rhombohedral Au2AlFeO4 (gold aluminum iron oxide) (R-3m, no. 166) by DFT-PBEsol (remark: doubtful; without LO-TO splitting) → ω_max(Γ) 709 cm^-1
cubic AuCuSb (gold copper antimonide) (F-43m, no. 216) by optB88-vdW (remark: without LO-TO splitting) → ω_max(Γ) 144 cm^-1
CoNiInSb (Pmma) by DFT (LDA) (remark: doubtful; without LO-TO splitting) → ω_max(Γ) 268 cm^-1
bromoform (CHBr3) (P63), at 1.5 GPa by r²SCAN+D3(BJ) (remark: without LO-TO splitting) → ω_max(Γ) 3164 cm^-1
LiCdBN2 (I-4m2) by DFT-PBEsol (remark: without LO-TO splitting) → ω_max(Γ) 1681 cm^-1
cubic BaRhSi (barium rhodium silicide) (P213, no. 198) by PET-OMat-S (machine-learned potential) (remark: without LO-TO splitting) → ω_max(Γ) 320 cm^-1
orthorhombic LaY2RhPd2In3 (Amm2, no. 38) by MACE-MPA-0 (machine-learned potential) (remark: without LO-TO splitting) → ω_max(Γ) 168 cm^-1
tetragonal Sc-Ag-Ga compound Sc2AgGa2 (P4/mbm, no. 127) by SevenNet-l3i5 (machine-learned potential) (remark: without LO-TO splitting) → ω_max(Γ) 243 cm^-1
monoclinic InSeS (C2/m, no. 12) by vdW-DF2 (remark: without LO-TO splitting) → ω_max(Γ) 263 cm^-1
tetragonal BNH2 (P43212, no. 96), at 1.5 gigapascals by r²SCAN+D3(BJ) (remark: without LO-TO splitting) → ω_max(Γ) 3602 cm^-1; vs lab value: BNH2 (P43212) at ambient pressure: highest zone-centre phonon 3442 cm⁻¹ (105 K, ATR infrared spectroscopy)
tetragonal Ta-Ni compound Ta3Ni2 (I4/mmm, no. 139) by MACE-MPA-0 (machine-learned potential) (remark: without LO-TO splitting) → ω_max(Γ) 161 cm^-1
tetragonal Zn-Ta-Ni compound ZnTaNi2 (P4/mmm, no. 123) by DFT-PBEsol (remark: without LO-TO splitting) → ω_max(Γ) 249 cm^-1
cubic KVN2 (potassium vanadium nitride) (Fd-3m, no. 227) by HSE03 (remark: without LO-TO splitting) → ω_max(Γ) 1131 cm^-1
Pt4Ni3Ga (I4/mmm) by MACE-MPA-0 (machine-learned potential) (remark: without LO-TO splitting) → ω_max(Γ) 222 cm^-1
tetragonal Rb2InH5 (rubidium indium hydride) (P4/mmm, no. 123) by DFT-r2SCAN (remark: without LO-TO splitting) → ω_max(Γ) 1368 cm^-1
orthorhombic Ag-Ga compound Ag7Ga (Pmmm, no. 47) by DFT-PBEsol (remark: without LO-TO splitting) → ω_max(Γ) 185 cm^-1
monoclinic In3Ga2As2Sb3 (C2, no. 5) by PET-MAD-S 1.6 (machine-learned potential) (remark: without LO-TO splitting) → ω_max(Γ) 233 cm^-1
orthorhombic Au2TeS (Cmc21, no. 36) by MACE-MPA-0 (machine-learned potential) (remark: without LO-TO splitting) → ω_max(Γ) 261 cm^-1
monoclinic C10H12N2 (Cc, no. 9) by PET-OMat-S+D3(BJ) (machine-learned potential) (remark: doubtful: it relaxed to a cell whose proportions differ from the given one's by over 8%; without LO-TO splitting) → ω_max(Γ) 3116 cm^-1
Hg3ZnS4 (Amm2) by DFT-PBEsol (remark: without LO-TO splitting) → ω_max(Γ) 301 cm^-1
UCdO4 (R-3m), +1.5% biaxial strain in the (0001) plane by DFT-PBEsol (remark: without LO-TO splitting) → ω_max(Γ) 651 cm^-1
rhombohedral YCuF6 (yttrium copper fluoride) (R-3m, no. 166) by DFT-r2SCAN (remark: without LO-TO splitting) → ω_max(Γ) 607 cm^-1
orthorhombic SrCaCuO2F2 (Cmcm, no. 63) by SevenNet-0 (machine-learned potential) (remark: without LO-TO splitting) → ω_max(Γ) 481 cm^-1
tetragonal Ca2Cu2CoO2S2 (I4/mmm, no. 139) by MACE-MPA-0 (machine-learned potential) (remark: doubtful: it relaxed to a cell whose proportions differ from the given one's by over 8%; without LO-TO splitting) → ω_max(Γ) 537 cm^-1